double perovskite Sr2CuWO6, uniaxial [100] strain of -3% | SevenNet-0 (machine-learned potential) | V/N: 12.8 A^3/atom [measured: unstrained Sr2CuWO6 (I4/m): volume = 12.32 Å³/atom (diffraction)]
Sr2TiSnO6 in Fm-3m, P = 6 GPa | WC | V/N: 12.2 A^3/atom
rock-salt HfC, (110) biaxial strain, ε = -3% | MACE-MPA-0 (machine-learned potential) | V/N: 12.0 A^3/atom
CuInSe2 in R3m, +2% uniaxial strain along [11-20] | PET-OMat-S (machine-learned potential) | V/N: 25.5 A^3/atom [measured: unstrained CuInSe2 (I-42d): volume = 24.30 Å³/atom (293 K, diffraction)]
BaSrSnPbO6 in Pmm2 | SevenNet-0 (machine-learned potential) | V/N: 15.3 A^3/atom
Sc4Al3N7 in R3m | MACE-MPA-0 (machine-learned potential) | V/N: 10.2 A^3/atom
BeAu2 in I4/mmm | DFT (PBEsol) | V/N: 14.0 A^3/atom
RhPd in P4/mmm, uniaxial [110] strain of -3.6% | DFT (PBE) | V/N: 14.7 A^3/atom